{"compound": "Ba3SrNb2O9", "space_group": "P63/m", "method": "DFT (r2SCAN)", "bulk modulus B [GPa]": 90}
{"compound": "Ti3AuO", "space_group": "Pm-3m, No. 221", "method": "DFT (r2SCAN)", "bulk modulus B [GPa]": 179}
{"compound": "La2Zn5Sn", "space_group": "Cmcm, No. 63", "method": "DFT (r2SCAN)", "bulk modulus B [GPa]": 71}
{"compound": "CaZnTeS", "space_group": "R3m, No. 160", "method": "r²SCAN+rVV10", "bulk modulus B [GPa]": 45}
{"compound": "Mg3Ga2Se6", "space_group": "R3, No. 146", "method": "r²SCAN+U", "bulk modulus B [GPa]": 36}
{"compound": "scheelite-type ThGeO4", "method": "DFT (r2SCAN)", "bulk modulus B [GPa]": 189, "lab value": "bulk modulus 186 GPa (powder, synchrotron XRD in diamond-anvil cell)"}
{"compound": "Pb15TiO17", "space_group": "I4mm", "method": "DFT (r2SCAN)", "bulk modulus B [GPa]": 29}
{"compound": "Li2BaPb3", "space_group": "P6/mmm", "method": "DFT (r2SCAN)", "bulk modulus B [GPa]": 32}